Simulation summary

| formula | symmetry | case | observed | method | remark | result |
|---|---|---|---|---|---|---|
| α-MgH2 | - | - | formation enthalpy -75.3 kJ/mol (298.15 K) | PBEsol | - | ΔH_f -0.21 eV/atom |
| NaAlSi | P6_3/mmc | - | - | r2SCAN | - | calculated direct band gap 0.959 eV |
| TaWMoN3 | R3 | - | - | PBEsol | - | V/N 10.2 Å³ per atom |
| AgGaGeSe4 | I-4 | +1.2% [100] uniaxial strain | - | r2SCAN | - | E_strain 0.373 meV per atom; σ_uniaxial (tensile > 0) 0.391 GPa |
| Sn2O3 | C2/m | biaxial ε_∥ = -1%, (001) plane | - | r²SCAN+D3(BJ) | - | lowest zone-center optical phonon frequency (negative if imaginary) 67.93 cm⁻¹ |
| Sc2GaN3 | I4/mmm | under 6 GPa | - | PET-OMat-S (machine-learned potential) | - | V/N 10.8 Å³ per atom |
| D019 Mn3Ge | - | biaxial ε_∥ = +1.2%, (11-20) plane | unstrained Mn3Ge (hexagonal, breathing kagome, P63/mmc): ordered moment 2.2 μB (for Mn, 10 K, polarized neutron diffraction) | r²SCAN+rVV10 | - | near-Fermi-level density of states (DOS, window half-width ≈ 0.2 eV) 0.750 states/eV per atom; degree of spin polarisation around E_F -33.52 %; largest local spin magnetic moment μ_spin 3.639 μ_B |
| Hf3C2N | P-3m1 | - | - | LDA | - | V/N 11.7 Å³ per atom |
| rutile VO2 | - | - | - | GAM | - | near-Fermi-level density of states (DOS, window half-width ≈ 0.4 eV) 0.581 states/eV per atom; degree of spin polarisation around E_F 99.43 %; largest local spin magnetic moment μ_spin 1.196 μ_B |
| VFeF6 | R-3 | +1% biaxial strain in the (0001) plane | - | PBEsol | doubtful | unit-cell edge length c 13.27 angstrom |
| Cs2ZnO2 | I4/mmm | - | - | LDA | - | V/N 24.4 Å³ per atom |
| Sc4SbGaN2 | P-6m2 | - | - | LDA | doubtful: it includes the strain energy of another functional's geometry | ΔH_f -1.55 eV/atom |
| LiNbCu4 | F-43m | - | - | PBEsol | - | lowest zone-center optical phonon frequency (negative if imaginary) 89.57 cm⁻¹ |
| β-Al2TiO5 | Cmcm | +1.5% biaxial strain in the (100) plane | - | DD-r²SCANH | - | calculated E_gap 5.97 eV |
| YPtAuAg | I-4m2 | -0.5% [001] uniaxial strain | - | r2SCAN | - | lowest zone-center optical phonon frequency (negative if imaginary) 86.89 cm⁻¹ |
| BaMgPF | P4/nmm | - | a = 4.31, c = 9.503 Å (LaOAgS-type (1111) tetragonal, 293 K, powder XRD) | r2SCAN | - | cell parameter a 4.319 angstrom; unit-cell edge length c 9.519 angstrom; density ρ 3.958 g cm⁻³; avg. NN distance r_NN 2.620 angstrom |